DFT results

jacobsite (manganous ferrite) was studied in r2SCAN meta-GGA, where its mean atomic volume equals 10.8 A^3/atom. Measurements on it find a volume of 10.96 Å³/atom (diffraction).

galena (lead sulphide) (Fm-3m) was studied in revPBE+D3, where its static dielectric constant κ equals 114.0. Measurements on PbS (Fm-3m) find a static permittivity of 169 (298 K).